Simulation summary

elpasolite CoKCs2F6 by PBEsol => net magnetic moment μ 0.40 Bohr magnetons per atom
CdZn2O3 (space group Cmc21) by SevenNet-0+D3(BJ) (machine-learned potential) => lowest zone-centre optic mode frequency (negative when imaginary) 73.16 1/cm
CoAl2TeO8 (space group Cmmm) by HSEsol => maximum local spin moment 0.770 μB
Hg2SnZn3S6 (space group P1), ε_[100] = -1.2%, uniaxial by PET-OMAD-S (machine-learned potential) => volume per atom 22.9 Å³ per atom
anti-rutile Ti2N, (100) biaxial strain, ε = -2.4% by GFN1-xTB (tight binding) => ΔE vs. the undeformed cell -85.08 meV atom⁻¹, average of the two in-plane principal stresses (tension taken as positive) 1.663 GPa
AlB2-type TiB2, ε_[11-20] = +2.4%, uniaxial by v2-sregTM => near-Fermi-level density of states (DOS, window half-width ≈ 0.2 eV) 0.134 states/eV per atom
CuKC2 (space group P4/mmm) by SevenNet-0 (machine-learned potential) => G_H 16.37 GPa, VRH-averaged elastic modulus E 41.89 GPa, C11 24.98 GPa, C12 14.89 GPa, C13 -5.98 GPa, C33 350.5 GPa
CdSbO2F (space group P21/m), uniaxial [010] strain of +2%, laterally clamped by HSEsol => calculated E_g (direct) 3.060 eV
CH7P7O4 (space group Pc), +2% equibiaxial strain in (100), other strain components zero by HISS => conduction-band effective mass 2.44 mₑ
C3H12InN (space group R3m) by CAM-B3LYP => calculated E_g (direct) 8.835 eV
SrAgTeCl (space group P4/nmm) by HSE06 => calculated band gap E_g 2.26 eV
MoP (space group P63/mmc) by PET-OMat-S (machine-learned potential) => compression modulus 196 GPa; vs expt.: MoP (WC-type hexagonal, P-6m2): bulk modulus 213 GPa (powder, 300 K, high-pressure synchrotron XRD)
AlInS2 (space group Cm) by HSE06 => calculated band gap E_g 1.23 eV
VBa2O4 (space group I4/mmm) by PBEsol+DMFT => maximum long-time d-shell magnetic moment in the paramagnetic phase 0.736 μB, largest instantaneous d-shell moment m_inst 1.585 μB, quasiparticle mass enhancement factor m*/m_b 2.117
AlV7N2 (space group Fm-3m) by HSE06 => longitudinal wave velocity of the polycrystalline aggregate 7.641 km s⁻¹, aggregate shear-wave velocity V_S 3.470 km s⁻¹, Debye temperature Θ_D from the average sound velocity 512.5 K
CuAg6 (space group R-3) by HSE06 => near-Fermi-level density of states (DOS, window half-width ≈ 0.2 eV) 0.239 states/eV per atom
Cu3CoMg4 (space group P4/mmm) by r²SCAN => net magnetic moment μ 0.15 Bohr magnetons per atom
BiMn2Na3O6 (space group C2), +2.25% equibiaxial strain in (001), other strain components zero by PBEsol+DMFT => maximum long-time d-shell magnetic moment in the paramagnetic phase 3.924 μB, largest instantaneous d-shell moment m_inst 3.996 μB
GaIn4N5 (space group I-4), +2.4% equibiaxial strain in (001), other strain components zero by SOGGA11 => calculated band gap E_g 0.00 eV; vs expt.: Ga0.2In0.8N (alloy, P63mc): band gap 0.98 eV (film, 10 K, photoluminescence)
Ti3SrO7 (space group P21/m) by r²SCAN => unit-cell edge length a 6.644 angstrom, lattice parameter b 3.811 angstrom, unit cell dimension c 10.73 angstrom, ρ_calc 4.234 g/cc, average nearest-neighbour interatomic distance 1.904 angstrom, angle between the a and c axes of the conventional cell 97.75 deg
MnRh5Co2 (space group I4/mmm) by r²SCAN => net magnetic moment μ 1.26 Bohr magnetons per atom
Ni2Ag2Sn3 (space group Amm2) by vdW-DF2 => E_form 0.17 eV/atom
rock-salt YS (space group Fm-3m) by LDA => volume per atom 19.9 Å³ per atom; vs expt.: volume 20.65 Å³/atom (diffraction)
Ba3TiAl2O9 (space group P-3m1) by TPSS => near-Fermi-level density of states (DOS, window half-width ≈ 0.4 eV) 0.707 states/eV per atom
HfMoWN3 (space group Imm2), at 7.5 GPa by HSEsol => calculated band gap E_g 0.00 eV
Mg2TaN3 (space group C2/m) by SevenNet-0 (machine-learned potential) => compression modulus 179 GPa
A15 SnV3, (111) biaxial strain, ε = -0.5% by r²SCAN => ΔE vs. the undeformed cell 0.332 meV atom⁻¹, average of the two in-plane principal stresses (tension taken as positive) -0.472 GPa
TaNbSe (space group P4mm), P4mm order with 27% unlike pairs by HSE06+D3(BJ) (remark: doubtful: it includes the strain energy of another functional's geometry) => configurational energy relative to the ordered P4mm structure containing 54% unlike pairs 2.937 meV atom⁻¹
Al4RuRh2 (space group R3m), +2% equibiaxial strain in (0001), other strain components zero by PET-OMat-S (machine-learned potential) => ΔE vs. the undeformed cell 11.14 meV atom⁻¹, average of the two in-plane principal stresses (tension taken as positive) 5.778 GPa
AlCu4Ir2 (space group C2/m) by PBEsol => volume per atom 12.7 Å³ per atom
Al3In4P5As2 (space group R3m), P = 6 GPa by HSE06 => volume per atom 22.4 Å³ per atom
VTa4CrB6 (space group P2/m) by r²SCAN => compression modulus 257 GPa